Computed values

We ran PBE0@PBE on a sheet of α-GeSe (space group #62) (2 monolayers) and found that its calculated smallest direct gap is 1.938 eV. Experiment gives GeSe (Pnma) a smallest direct gap of 1.52 eV (nanostructure, 4 layers, diffuse reflectance).